Relaxed structures from a DFT study of Bi on Ge's site in GeO2 (P3121)

They can include metastable forms and reference structures, such as a clean host or a free molecule. Learned potentials proposed many of the starting structures, and made any amorphous part.

A periodic cell (BiGe23O48, charge +1), relaxed in r2SCAN with forces of up to 0.11 eV/Å left:
72
Lattice="-4.9875 -8.6387 0 -9.9751 0 0 0 0 -11.3487" pbc="T T T"
Ge -8.593 -6.265 -11.346
Ge -11.067 -1.977 -11.33
O -6.624 -0.314 -11.054
O -4.324 -4.543 -10.915
O -9.236 -4.702 -10.845
O -1.686 -0.395 -10.843
O -13.988 -7.105 -10.016
O -8.759 -7.321 -9.941
O -11.318 -3.061 -9.948
O -6.296 -2.859 -9.946
Bi -12.797 -8.623 -9.454
Ge -7.698 -8.637 -9.457
Ge -10.281 -4.396 -9.462
Ge -5.294 -4.239 -9.454
O -11.272 -5.782 -8.966
O -6.326 -5.577 -8.968
O -3.77 -1.315 -8.971
O -8.991 -1.509 -8.898
O -6.667 -8.242 -8.075
O -4.247 -3.934 -8.072
O -9.312 -4.082 -8.005
O -11.599 -8.32 -7.859
Ge -6.071 -6.662 -7.587
Ge -3.604 -2.373 -7.568
Ge -10.99 -6.677 -7.465
Ge -8.675 -2.542 -7.448
O -4.37 -6.918 -7.148
O -6.961 -2.633 -7.09
O -1.936 -2.623 -7.065
O -9.317 -6.922 -7.026
O -4.455 -1.68 -6.185
O -11.876 -5.972 -6.118
O -6.843 -5.987 -6.145
O -9.438 -1.757 -6.078
Ge -13.567 -6.244 -5.694
Ge -6.119 -1.937 -5.681
Ge -8.509 -6.211 -5.616
Ge -1.161 -1.941 -5.632
O -9.192 -4.651 -5.159
O -4.245 -4.682 -5.22
O -6.757 -0.375 -5.181
O -1.763 -0.352 -5.193
O -13.803 -7.321 -4.315
O -6.293 -2.994 -4.281
O -8.765 -7.273 -4.231
O -11.322 -3.01 -4.24
Ge -10.237 -4.314 -3.763
Ge -5.249 -4.33 -3.809
Ge -7.775 -0.001 -3.784
Ge -2.768 -0.002 -3.782
O -11.279 -5.65 -3.288
O -6.334 -5.634 -3.331
O -3.781 -1.366 -3.331
O -8.813 -1.323 -3.257
O -11.747 -8.265 -2.386
O -6.749 -8.291 -2.372
O -9.237 -3.96 -2.35
O -4.211 -3.99 -2.409
Ge -11.107 -6.704 -1.886
Ge -6.15 -6.699 -1.936
Ge -8.585 -2.398 -1.876
Ge -3.534 -2.43 -1.946
O -4.451 -6.879 -1.49
O -9.444 -6.964 -1.378
O -6.896 -2.671 -1.445
O -1.869 -2.656 -1.418
O -11.951 -6.008 -0.477
O -6.926 -6.017 -0.503
O -4.345 -1.724 -0.534
O -9.368 -1.725 -0.425
Ge -3.692 -6.084 -0.126
Ge -6.02 -1.959 -0.096

A periodic cell (BiGe23O48, charge -1), relaxed in r2SCAN with forces of up to 0.39 eV/Å left:
72
Lattice="-4.9875 -8.6387 0 -9.9751 0 0 0 0 -11.3487" pbc="T T T"
Ge -8.535 -6.231 -11.294
Ge -11.105 -2.114 -11.323
O -4.32 -4.536 -11.026
O -6.816 -0.309 -10.971
O -9.019 -4.681 -10.658
O -1.562 -0.497 -10.747
O -11.438 -3.398 -10.19
O -8.733 -7.403 -9.988
O -6.216 -2.83 -9.965
O -13.807 -7.011 -9.929
Ge -5.263 -4.256 -9.559
Ge -2.673 -0.04 -9.456
Bi -8.289 -0.35 -9.419
Ge -10.108 -4.295 -9.294
O -11.163 -5.694 -8.959
O -6.323 -5.559 -9.015
O -3.715 -1.371 -8.991
O -9.439 -2.693 -8.693
O -6.616 -8.226 -8.109
O -4.257 -3.979 -8.122
O -11.811 -8.399 -8.024
Ge -11.118 -6.86 -7.627
Ge -6.084 -6.614 -7.613
Ge -3.647 -2.426 -7.582
O -9.041 -4.837 -7.545
O -4.434 -6.92 -7.082
Ge -8.782 -3.129 -7.076
O -7.057 -2.739 -7.001
O -2.003 -2.656 -7
O -9.537 -7.291 -6.943
O -11.894 -6.011 -6.239
O -6.937 -6.013 -6.201
O -4.527 -1.7 -6.241
Ge -8.7 -6.071 -5.956
O -9.487 -1.854 -6.041
Ge -13.549 -6.212 -5.707
Ge -6.188 -1.901 -5.714
Ge -1.222 -1.892 -5.607
O -4.237 -4.641 -5.247
O -9.148 -4.48 -5.152
O -6.833 -0.352 -5.202
O -1.788 -0.278 -5.245
O -8.749 -7.008 -4.371
O -13.761 -7.235 -4.272
O -6.278 -2.908 -4.262
O -11.378 -2.965 -4.212
Ge -7.795 -8.382 -3.887
Ge -12.737 -8.572 -3.754
Ge -10.222 -4.221 -3.755
Ge -5.199 -4.223 -3.82
O -3.814 -1.115 -3.379
O -11.21 -5.608 -3.34
O -6.238 -5.517 -3.261
O -8.803 -1.215 -3.151
O -6.745 -8.144 -2.478
O -4.126 -3.792 -2.492
O -11.633 -8.204 -2.428
O -9.244 -3.875 -2.329
Ge -3.549 -2.199 -2.012
Ge -11.044 -6.629 -1.904
Ge -6.049 -6.634 -1.913
Ge -8.546 -2.344 -1.812
O -1.871 -2.438 -1.54
O -4.369 -6.88 -1.446
O -9.378 -6.842 -1.381
O -6.855 -2.609 -1.419
O -11.893 -5.872 -0.565
O -4.356 -1.563 -0.568
O -6.86 -6.041 -0.462
O -9.377 -1.813 -0.336
Ge -6.029 -1.801 -0.058
Ge -3.582 -6.108 -0.04

A periodic cell (BiGe23O48, atomic moments summing to 0.8 μB), relaxed in r2SCAN with forces of up to 0.11 eV/Å left:
72
Lattice="-4.9875 -8.6387 0 -9.9751 0 0 0 0 -11.3487" pbc="T T T"
Ge -11.051 -2.049 -11.297
O -6.611 -0.236 -11.093
O -4.366 -4.456 -10.99
O -9.226 -4.72 -10.801
O -1.639 -0.451 -10.824
O -8.708 -7.333 -9.953
O -4.145 -6.979 -10.021
O -11.362 -3.169 -9.959
O -6.279 -2.777 -9.959
Ge -7.645 -8.637 -9.457
Ge -5.302 -4.175 -9.504
Bi -12.903 -8.615 -9.448
Ge -10.291 -4.463 -9.414
O -11.257 -5.868 -8.953
O -6.373 -5.465 -8.952
O -3.719 -1.303 -8.959
O -9.1 -1.638 -8.904
O -6.617 -8.187 -8.096
O -4.235 -3.919 -8.118
O -9.357 -4.167 -7.933
O -11.58 -8.404 -7.807
Ge -6.056 -6.59 -7.62
Ge -3.602 -2.374 -7.567
Ge -10.989 -6.789 -7.451
Ge -8.712 -2.591 -7.471
O -4.363 -6.861 -7.166
O -6.993 -2.699 -7.084
O -9.296 -6.953 -7.015
O -1.943 -2.631 -7.041
O -4.482 -1.69 -6.2
O -11.849 -6.003 -6.115
O -6.83 -5.981 -6.147
O -9.418 -1.826 -6.044
Ge -13.546 -6.238 -5.703
Ge -6.157 -1.938 -5.719
Ge -8.496 -6.214 -5.628
Ge -1.141 -1.973 -5.611
O -4.216 -4.673 -5.225
O -6.769 -0.387 -5.165
O -1.738 -0.377 -5.186
O -9.173 -4.667 -5.129
O -13.823 -7.332 -4.341
O -6.287 -2.981 -4.298
O -8.733 -7.274 -4.234
O -11.319 -3.042 -4.224
Ge -5.235 -4.304 -3.828
Ge -7.793 -0.001 -3.783
Ge -2.743 -0.003 -3.784
Ge -10.224 -4.338 -3.741
O -11.274 -5.662 -3.268
O -6.33 -5.601 -3.348
O -3.748 -1.368 -3.333
O -8.834 -1.312 -3.232
O -11.765 -8.253 -2.395
O -6.727 -8.266 -2.381
O -4.191 -3.973 -2.436
O -9.21 -3.968 -2.342
Ge -6.132 -6.669 -1.959
Ge -8.565 -2.402 -1.865
Ge -3.523 -2.423 -1.934
Ge -11.147 -6.703 -1.845
O -4.433 -6.811 -1.53
O -9.473 -6.956 -1.362
O -1.858 -2.663 -1.416
O -6.87 -2.636 -1.447
O -4.328 -1.681 -0.551
O -6.933 -6.008 -0.53
O -11.985 -5.946 -0.479
O -9.362 -1.78 -0.406
Ge -3.733 -6.037 -0.106
Ge -6.019 -1.849 -0.107
Ge -8.591 -6.266 0

A periodic cell (BiGe23O48, atomic moments summing to 0.9 μB), relaxed in r2SCAN with forces of up to 0.13 eV/Å left:
72
Lattice="-4.9875 -8.6387 0 -9.9751 0 0 0 0 -11.3487" pbc="T T T"
Ge -8.581 -6.273 -11.34
Ge -11.008 -2.066 -11.272
O -6.46 -0.244 -11.127
O -4.35 -4.518 -10.941
O -9.216 -4.734 -10.774
O -1.604 -0.469 -10.798
O -8.716 -7.368 -9.969
O -14.02 -7.066 -9.967
O -11.363 -3.196 -9.957
O -6.262 -2.796 -9.986
Bi -7.91 -0.154 -9.556
Ge -5.313 -4.204 -9.484
Ge -2.666 -0.027 -9.457
Ge -10.294 -4.487 -9.395
O -11.291 -5.874 -8.968
O -6.385 -5.501 -8.958
O -3.73 -1.335 -8.969
O -9.218 -1.66 -8.831
O -6.679 -8.203 -8.066
O -4.273 -3.925 -8.083
O -9.37 -4.206 -7.902
O -11.732 -8.412 -7.847
Ge -6.116 -6.605 -7.595
Ge -3.629 -2.377 -7.553
Ge -11.092 -6.823 -7.478
Ge -8.763 -2.618 -7.421
O -4.44 -6.868 -7.114
O -7.032 -2.697 -7.074
O -9.405 -7.007 -7.01
O -1.975 -2.629 -7.007
O -6.935 -5.97 -6.161
O -4.52 -1.671 -6.205
O -11.907 -6.02 -6.125
O -9.448 -1.854 -5.985
Ge -8.601 -6.225 -5.651
Ge -3.621 -6.231 -5.683
Ge -6.189 -1.932 -5.714
Ge -1.18 -1.958 -5.578
O -4.25 -4.654 -5.219
O -6.812 -0.379 -5.175
O -1.749 -0.346 -5.175
O -9.243 -4.666 -5.14
O -13.839 -7.307 -4.297
O -6.3 -2.961 -4.28
O -8.781 -7.265 -4.23
O -11.353 -3.021 -4.182
Ge -12.79 -8.622 -3.77
Ge -7.744 -8.602 -3.774
Ge -5.237 -4.277 -3.803
Ge -10.239 -4.312 -3.72
O -6.308 -5.585 -3.308
O -3.72 -1.363 -3.327
O -11.285 -5.635 -3.243
O -8.836 -1.286 -3.183
O -11.739 -8.246 -2.406
O -6.743 -8.238 -2.368
O -4.151 -3.97 -2.438
O -9.18 -3.956 -2.349
Ge -3.432 -2.437 -1.956
Ge -6.11 -6.66 -1.927
Ge -11.129 -6.699 -1.842
Ge -8.527 -2.401 -1.848
O -4.423 -6.854 -1.469
O -6.824 -2.644 -1.462
O -9.449 -6.936 -1.376
O -1.768 -2.661 -1.425
O -11.965 -5.957 -0.467
O -6.919 -6.004 -0.499
O -4.23 -1.743 -0.542
O -9.301 -1.803 -0.355
Ge -5.927 -1.883 -0.136
Ge -3.698 -6.091 -0.046

A periodic cell (BiGe23O48, charge -1), relaxed in r2SCAN with forces of up to 0.27 eV/Å left:
72
Lattice="-4.9875 -8.6387 0 -9.9751 0 0 0 0 -11.3487" pbc="T T T"
Ge -8.55 -6.23 -11.303
O -4.25 -4.042 -11.291
Ge -11.084 -2.068 -11.278
Ge -6.075 -1.893 -11.235
O -6.797 -0.349 -10.883
O -9.157 -4.676 -10.758
O -1.619 -0.459 -10.755
O -4.17 -6.118 -9.981
O -8.718 -7.325 -9.935
O -11.338 -3.189 -9.934
O -6.117 -2.977 -9.853
Ge -5.062 -4.434 -9.617
Bi -13.321 -8.489 -9.516
Ge -10.227 -4.442 -9.358
Ge -2.703 -0.016 -9.432
O -11.188 -5.875 -9.009
O -8.878 -1.829 -8.968
O -3.77 -1.316 -8.956
O -6.424 -5.387 -8.853
O -4.063 -4.027 -8.177
O -6.64 -8.199 -8.093
O -11.866 -8.38 -7.951
O -9.354 -4.222 -7.833
Ge -6.153 -6.571 -7.592
Ge -3.603 -2.447 -7.607
Ge -11.101 -6.872 -7.544
Ge -8.617 -2.646 -7.464
O -4.468 -6.918 -7.135
O -1.919 -2.578 -7.085
O -9.44 -7.105 -6.971
O -6.943 -2.821 -6.953
O -11.909 -6.015 -6.201
O -4.442 -1.779 -6.197
O -6.949 -6.075 -6.1
O -9.388 -1.8 -6.094
Ge -13.58 -6.273 -5.733
Ge -6.106 -1.974 -5.663
Ge -11.085 -1.947 -5.655
Ge -8.621 -6.319 -5.619
O -4.299 -4.724 -5.256
O -6.703 -0.395 -5.161
O -9.172 -4.72 -5.12
O -1.726 -0.38 -5.145
O -13.761 -7.335 -4.323
O -11.285 -3.021 -4.264
O -8.767 -7.347 -4.186
O -6.247 -2.959 -4.197
Ge -10.209 -4.311 -3.753
Ge -5.229 -4.333 -3.809
Ge -7.719 0 -3.771
Ge -2.734 -0.051 -3.728
O -11.221 -5.681 -3.319
O -6.311 -5.622 -3.285
O -3.736 -1.403 -3.268
O -8.739 -1.321 -3.21
O -4.107 -3.998 -2.489
O -11.701 -8.245 -2.376
O -6.683 -8.283 -2.347
O -9.23 -3.935 -2.332
Ge -11.058 -6.689 -1.877
Ge -6.087 -6.694 -1.901
Ge -8.529 -2.397 -1.816
Ge -3.662 -2.419 -1.798
O -9.393 -6.899 -1.356
O -4.383 -6.793 -1.448
O -6.888 -2.691 -1.286
O -1.967 -2.652 -1.349
O -4.494 -1.448 -0.592
O -6.875 -6.031 -0.463
O -11.891 -5.87 -0.549
O -9.429 -1.734 -0.44
Ge -3.643 -5.675 -0.271

A periodic cell (BiGe53O108, charge +1), relaxed in r2SCAN with forces of up to 0.12 eV/Å left:
162
Lattice="7.4813 -4.3193 -11.3487 0 8.6387 -11.3487 7.4813 4.3193 11.3487" pbc="T T T"
O 8.012 2.572 -17.444
Ge 6.313 2.382 -16.995
O 5.712 3.966 -16.542
O 6.129 1.328 -15.596
O 3.689 5.674 -15.623
O 8.664 5.65 -15.647
Ge 7.188 0.002 -15.133
Ge 4.712 4.333 -15.13
Ge 9.708 4.328 -15.124
O 6.205 7.301 -14.682
O 8.654 3.006 -14.638
O 11.169 7.289 -14.644
O 8.2 0.374 -13.731
O 5.758 4.68 -13.747
O 10.732 4.679 -13.73
Ge 6.443 6.235 -13.298
Ge 8.824 1.949 -13.234
Ge 11.375 6.242 -13.237
O 5.526 1.719 -12.752
O 3.073 5.975 -12.793
O 8.105 6.009 -12.779
O 5.626 6.926 -11.884
O 8.005 2.668 -11.842
O 10.569 6.939 -11.828
Ge 8.785 -1.764 -11.47
Ge 6.329 2.44 -11.357
Ge 3.959 6.658 -11.441
Ge 8.889 6.711 -11.355
Ge 11.327 2.36 -11.342
O 3.356 8.306 -11.058
O 8.162 -0.227 -10.912
O 10.716 3.935 -10.856
O 5.683 4.008 -10.874
O 8.249 8.277 -10.87
O 13.258 8.256 -10.843
O 8.466 -2.788 -10.012
O 11.121 1.277 -9.953
O 8.674 5.658 -9.955
O 6.125 1.403 -9.937
O 13.64 5.613 -9.935
O 3.698 5.747 -9.95
Ge 7.169 0.072 -9.463
Ge 9.705 4.32 -9.462
Ge 4.698 4.363 -9.451
Bi 2.171 8.648 -9.457
Ge 7.252 8.641 -9.458
Ge 12.222 8.641 -9.459
O 6.161 -1.288 -8.983
O 3.639 3.047 -8.963
O 8.654 2.997 -8.973
O 6.188 7.324 -8.972
O 11.178 7.316 -8.966
O 0.988 7.126 -8.903
O 8.212 0.383 -8.076
O 5.71 4.708 -8.052
O 10.715 4.684 -8.059
O 13.262 9.027 -8.078
O 8.252 9.005 -8.049
O 3.365 8.979 -7.86
Ge 6.381 -2.351 -7.588
Ge 8.846 1.947 -7.567
Ge 3.847 1.964 -7.575
Ge 6.367 6.267 -7.568
Ge 11.344 6.25 -7.569
Ge 1.305 6.095 -7.45
O 8.081 -2.599 -7.13
O 5.521 1.724 -7.088
O 10.516 1.69 -7.077
O 3.018 6.022 -7.084
O 8.035 6.021 -7.074
O 13.019 6.013 -7.073
O 5.578 -1.684 -6.167
O 3.013 2.644 -6.173
O 8.023 2.638 -6.166
O 13.009 2.604 -6.164
O 10.531 6.946 -6.164
O 5.524 6.956 -6.176
O 10.558 -1.65 -6.122
Ge 3.897 -1.918 -5.681
Ge 8.868 -1.917 -5.684
Ge 1.343 2.375 -5.683
Ge 6.348 2.404 -5.682
Ge 11.335 2.383 -5.672
Ge 3.861 6.707 -5.671
Ge 8.859 6.71 -5.67
O 3.253 -0.355 -5.189
O 8.228 -0.351 -5.217
O 0.718 3.95 -5.188
O 5.708 3.967 -5.19
O 10.71 3.953 -5.187
O 3.23 8.274 -5.182
O 8.224 8.276 -5.175
O 1.174 1.318 -4.279
O 6.167 1.34 -4.283
O 11.146 1.317 -4.274
O 3.655 5.649 -4.277
O 8.661 5.655 -4.269
O 6.207 9.982 -4.235
Ge 2.229 -0.004 -3.795
Ge 7.224 0.018 -3.808
Ge 12.194 -0.009 -3.788
Ge 4.703 4.321 -3.785
Ge 9.701 4.321 -3.784
Ge 7.223 8.623 -3.762
O 3.655 2.994 -3.291
O 8.661 2.988 -3.299
O 13.609 2.997 -3.321
O 6.166 7.302 -3.285
O 11.145 7.327 -3.294
O 8.665 11.632 -3.272
O 3.231 0.37 -2.388
O 8.226 0.365 -2.396
O 13.195 0.358 -2.377
O 5.709 4.675 -2.379
O 10.711 4.689 -2.382
O 8.23 8.993 -2.355
Ge 3.861 1.936 -1.897
Ge 8.859 1.931 -1.899
Ge 13.793 1.942 -1.922
Ge 6.348 6.238 -1.886
Ge 11.333 6.261 -1.897
Ge 8.865 10.561 -1.886
O 0.53 1.754 -1.473
O 5.523 1.686 -1.391
O 10.531 1.695 -1.404
O 3.011 5.998 -1.394
O 8.022 6.003 -1.401
O 5.573 10.326 -1.402
O 3.018 2.621 -0.483
O 8.035 2.619 -0.494
O 13.018 2.63 -0.495
O 5.521 6.918 -0.48
O 10.514 6.952 -0.491
O 8.076 11.241 -0.442
Ge 6.367 2.376 -0.001
Ge 11.343 2.393 0.001
Ge 8.844 6.696 -0.001
Ge 6.377 10.995 0.018
O 5.709 3.935 0.481
O 10.713 3.96 0.489
O 8.209 8.26 0.505
O 6.188 1.32 1.404
O 11.178 1.328 1.399
O 8.653 5.647 1.406
Ge 4.7 4.281 1.882
Ge 9.705 4.323 1.893
Ge 7.168 8.574 1.893
O 3.702 2.896 2.383
O 8.675 2.986 2.388
O 6.125 7.244 2.369
O 5.686 4.637 3.303
O 10.718 4.708 3.286
O 8.164 8.879 3.338
Ge 8.892 1.932 3.787
Ge 6.33 6.205 3.788
Ge 3.966 1.988 3.876
O 5.632 1.718 4.318
O 10.573 1.704 4.259
O 8.006 5.977 4.273
O 8.111 2.634 5.213
Ge 6.449 2.41 5.733
O 5.76 3.964 6.178

A periodic cell (BiGe53O108, charge -1), relaxed in r2SCAN with forces of up to 0.13 eV/Å left:
162
Lattice="7.4813 -4.3193 -11.3487 0 8.6387 -11.3487 7.4813 4.3193 11.3487" pbc="T T T"
O 8 2.399 -17.392
Ge 6.295 2.337 -16.949
O 5.714 3.939 -16.527
O 3.665 5.672 -15.626
O 8.663 5.69 -15.636
O 6.087 1.291 -15.541
Ge 7.216 0.016 -15.071
Ge 9.684 4.345 -15.134
Ge 4.712 4.354 -15.123
O 6.192 7.338 -14.677
O 11.138 7.356 -14.676
O 8.644 3.028 -14.605
O 5.758 4.726 -13.753
O 10.729 4.716 -13.762
O 8.218 0.407 -13.679
Ge 6.393 6.294 -13.266
Ge 11.368 6.286 -13.289
Ge 8.861 1.973 -13.203
O 5.571 1.721 -12.753
O 8.068 6.042 -12.78
O 3.083 6.061 -12.801
O 5.584 7.001 -11.87
O 10.569 6.951 -11.856
O 8.036 2.694 -11.818
Ge 8.856 -1.829 -11.356
Ge 8.891 6.72 -11.37
Ge 3.89 6.815 -11.408
Ge 6.361 2.431 -11.339
O 8.172 -0.243 -10.937
O 10.696 3.95 -10.879
O 5.718 4.005 -10.888
O 3.165 8.328 -10.946
O 8.263 8.29 -10.884
O 13.339 8.119 -10.753
O 13.488 5.261 -10.167
O 11.161 1.329 -9.953
O 8.685 5.67 -9.965
O 3.702 5.752 -9.988
O 8.574 -2.745 -9.909
O 6.153 1.385 -9.933
Ge 7.2 0.033 -9.488
Ge 9.693 4.312 -9.477
Ge 4.69 4.382 -9.501
Ge 7.245 8.647 -9.482
Ge 12.248 8.577 -9.452
Bi 1.769 8.306 -9.351
O 6.119 -1.256 -8.957
O 3.669 3.035 -9.007
O 8.639 2.993 -8.985
O 6.208 7.306 -9.018
O 11.182 7.275 -8.943
O 0.584 5.983 -8.751
O 8.215 0.373 -8.079
O 5.697 4.715 -8.084
O 8.25 8.979 -8.066
O 13.248 9.03 -8.066
O 10.666 4.66 -8.043
O 3.267 8.921 -7.992
Ge 6.336 -2.333 -7.574
Ge 8.842 1.939 -7.578
Ge 3.868 1.973 -7.606
Ge 6.33 6.278 -7.59
Ge 11.318 6.211 -7.543
O 7.999 -2.626 -7.069
O 5.54 1.746 -7.098
O 10.511 1.706 -7.083
Ge 1.243 5.524 -7.148
O 2.965 5.902 -7.019
O 7.984 6.016 -7.049
O 12.978 5.958 -7.016
O 5.518 -1.663 -6.159
O 10.526 -1.668 -6.227
O 3.033 2.618 -6.199
O 8.03 2.654 -6.182
O 13.024 2.653 -6.216
O 10.493 6.947 -6.166
O 5.465 7.002 -6.234
Ge 1.304 2.48 -5.845
Ge 3.841 -1.89 -5.667
Ge 8.871 -1.908 -5.704
Ge 6.352 2.439 -5.695
Ge 11.364 2.417 -5.709
Ge 3.813 6.726 -5.702
Ge 8.82 6.725 -5.665
O 3.177 -0.339 -5.201
O 8.228 -0.337 -5.226
O 5.739 4.015 -5.207
O 10.724 3.986 -5.213
O 3.165 8.282 -5.211
O 8.205 8.301 -5.191
O 0.803 4.039 -5.101
O 6.184 1.376 -4.293
O 11.182 1.382 -4.285
O 1.23 1.514 -4.305
O 8.668 5.668 -4.259
O 6.162 10.021 -4.287
O 3.718 5.726 -4.245
Ge 7.223 0.036 -3.822
Ge 12.207 0.033 -3.81
Ge 2.184 0.138 -3.811
Ge 9.73 4.341 -3.799
Ge 4.76 4.387 -3.781
Ge 7.219 8.711 -3.78
O 8.692 3.008 -3.307
O 13.666 2.985 -3.281
O 3.728 3.058 -3.299
O 11.16 7.343 -3.267
O 6.2 7.367 -3.283
O 3.261 0.441 -2.438
O 8.233 0.387 -2.415
O 13.223 0.358 -2.4
O 5.811 4.732 -2.403
O 10.747 4.696 -2.4
O 8.251 9.097 -2.406
Ge 8.876 1.945 -1.909
Ge 13.892 1.906 -1.903
Ge 3.867 1.996 -1.896
Ge 6.409 6.305 -1.886
Ge 11.372 6.26 -1.885
Ge 8.881 10.659 -1.886
O 5.575 10.401 -1.514
O 0.608 1.728 -1.424
O 5.538 1.722 -1.403
O 10.547 1.681 -1.424
O 3.057 6.038 -1.397
O 8.083 6.125 -1.383
O 8.053 2.637 -0.509
O 13.065 2.558 -0.482
O 3.042 2.747 -0.527
O 10.58 6.905 -0.452
O 5.558 6.962 -0.492
O 8.043 11.176 -0.405
Ge 11.386 2.336 -0.014
Ge 6.378 2.408 -0.012
Ge 3.895 6.714 0.006
Ge 6.346 10.832 0.018
Ge 8.902 6.732 0.067
O 10.767 3.901 0.488
O 5.742 3.97 0.483
O 8.412 8.289 0.671
O 11.197 1.238 1.355
O 6.219 1.35 1.391
O 8.678 5.58 1.388
Ge 4.693 4.289 1.873
Ge 9.747 4.281 1.88
Ge 7.35 8.692 2.051
O 3.68 2.936 2.331
O 8.711 2.945 2.365
O 6.273 7.288 2.382
O 5.663 4.665 3.288
O 10.764 4.701 3.258
Ge 3.853 1.865 3.737
Ge 8.86 1.913 3.788
Ge 6.379 6.202 3.76
O 8.361 8.157 3.78
O 5.545 1.709 4.245
O 10.538 1.702 4.274
O 7.916 5.673 4.444
O 8.037 2.601 5.186
Ge 6.345 2.417 5.639
O 5.716 3.985 6.129
O 8.626 3.142 8.119

A periodic cell (BiGe53O108, atomic moments summing to 0.9 μB), relaxed in r2SCAN:
162
Lattice="7.4813 -4.3193 -11.3487 0 8.6387 -11.3487 7.4813 4.3193 11.3487" pbc="T T T"
O 5.822 4.755 -19.445
O 8.033 2.503 -17.406
Ge 6.33 2.38 -16.983
O 5.722 3.966 -16.542
O 8.67 5.661 -15.654
O 6.105 1.324 -15.589
O 3.707 5.684 -15.626
Ge 7.175 0.002 -15.134
Ge 4.729 4.344 -15.128
Ge 9.699 4.329 -15.123
O 6.218 7.298 -14.688
O 8.634 3.021 -14.625
O 11.187 7.281 -14.64
O 5.782 4.685 -13.752
O 8.189 0.39 -13.74
O 10.731 4.675 -13.731
Ge 6.446 6.247 -13.286
Ge 8.811 1.959 -13.226
Ge 11.395 6.227 -13.237
O 3.106 5.983 -12.786
O 8.118 6.023 -12.786
O 5.53 1.736 -12.749
O 5.643 6.942 -11.879
O 7.998 2.711 -11.848
O 10.592 6.928 -11.826
Ge 8.747 -1.709 -11.456
Ge 6.325 2.474 -11.356
Ge 8.907 6.717 -11.363
Ge 3.955 6.751 -11.433
Ge 11.325 2.33 -11.327
O 3.35 8.36 -11.074
O 8.118 -0.13 -10.973
O 5.67 4.04 -10.895
O 8.283 8.287 -10.867
O 10.729 3.913 -10.844
O 13.294 8.209 -10.825
O 8.342 -2.653 -10.018
O 13.585 5.521 -9.96
O 8.697 5.667 -9.96
O 3.705 5.784 -9.964
O 11.109 1.245 -9.944
O 6.119 1.463 -9.92
Ge 7.164 0.111 -9.492
Ge 9.718 4.325 -9.461
Ge 4.683 4.401 -9.473
Ge 7.275 8.643 -9.457
Ge 12.264 8.642 -9.458
Bi 2.054 8.658 -9.444
O 6.104 -1.19 -8.955
O 8.658 3.015 -8.965
O 3.629 3.078 -8.973
O 6.222 7.319 -8.98
O 0.881 6.987 -8.91
O 11.202 7.338 -8.947
O 8.219 0.395 -8.103
O 5.709 4.711 -8.07
O 10.723 4.696 -8.056
O 8.282 9.001 -8.048
O 3.385 8.923 -7.829
Ge 6.401 -2.295 -7.607
Ge 3.845 1.994 -7.59
Ge 8.845 1.95 -7.57
Ge 6.354 6.27 -7.567
Ge 11.355 6.259 -7.562
Ge 1.268 6.04 -7.47
O 8.088 -2.558 -7.133
O 5.515 1.744 -7.092
O 10.512 1.695 -7.073
O 2.985 5.954 -7.08
O 8.018 6.014 -7.059
O 13.026 6.021 -7.064
O 5.596 -1.668 -6.163
O 2.999 2.647 -6.183
O 8.02 2.641 -6.169
O 13.011 2.592 -6.167
O 10.526 6.948 -6.163
O 5.49 6.954 -6.19
O 10.59 -1.652 -6.126
Ge 3.919 -1.902 -5.681
Ge 8.901 -1.907 -5.693
Ge 1.332 2.366 -5.692
Ge 6.344 2.41 -5.683
Ge 11.339 2.373 -5.668
Ge 3.819 6.698 -5.702
Ge 8.854 6.71 -5.67
O 3.257 -0.349 -5.186
O 8.255 -0.34 -5.215
O 0.708 3.935 -5.18
O 10.72 3.947 -5.184
O 5.702 3.969 -5.185
O 3.215 8.262 -5.174
O 8.22 8.275 -5.173
O 1.16 1.305 -4.293
O 6.175 1.337 -4.291
O 11.151 1.301 -4.275
O 3.652 5.659 -4.28
O 8.673 5.655 -4.266
O 6.224 9.993 -4.225
Ge 2.225 -0.002 -3.794
Ge 7.233 0.015 -3.818
Ge 12.21 -0.017 -3.785
Ge 4.684 4.324 -3.785
Ge 9.713 4.323 -3.783
Ge 7.234 8.632 -3.751
O 3.645 2.996 -3.288
O 8.673 2.991 -3.298
O 13.584 3.002 -3.33
O 6.174 7.312 -3.277
O 11.152 7.345 -3.292
O 8.674 11.629 -3.261
O 3.226 0.387 -2.397
O 8.223 0.37 -2.397
O 13.201 0.36 -2.37
O 5.704 4.678 -2.386
O 10.723 4.698 -2.385
O 8.261 8.985 -2.357
Ge 8.855 1.934 -1.896
Ge 13.81 1.947 -1.935
Ge 3.821 1.955 -1.869
Ge 6.344 6.237 -1.886
Ge 11.34 6.273 -1.9
Ge 8.9 10.554 -1.875
O 0.552 1.827 -1.52
O 5.494 1.703 -1.384
O 10.528 1.696 -1.403
O 2.997 5.997 -1.386
O 8.019 6.003 -1.399
O 5.59 10.308 -1.405
O 8.022 2.628 -0.504
O 13.028 2.625 -0.504
O 2.986 2.69 -0.487
O 5.513 6.9 -0.477
O 10.512 6.948 -0.494
O 8.081 11.202 -0.439
Ge 6.354 2.377 -0.001
Ge 11.356 2.386 -0.005
Ge 8.844 6.693 0.001
Ge 6.397 10.941 0.036
O 5.707 3.934 0.501
O 10.722 3.949 0.487
O 8.214 8.248 0.529
O 6.218 1.324 1.409
O 11.204 1.31 1.382
O 8.658 5.63 1.397
Ge 4.682 4.244 1.905
Ge 9.718 4.32 1.893
Ge 7.162 8.535 1.919
O 3.707 2.858 2.402
O 8.696 2.979 2.394
O 6.116 7.185 2.351
O 5.67 4.607 3.326
O 10.73 4.73 3.275
O 8.119 8.781 3.397
Ge 8.911 1.93 3.797
Ge 6.325 6.174 3.788
Ge 3.97 1.901 3.877
O 5.66 1.722 4.317
O 10.597 1.716 4.258
O 7.998 5.936 4.28
O 8.132 2.628 5.226
Ge 6.46 2.41 5.728
O 5.788 3.97 6.19
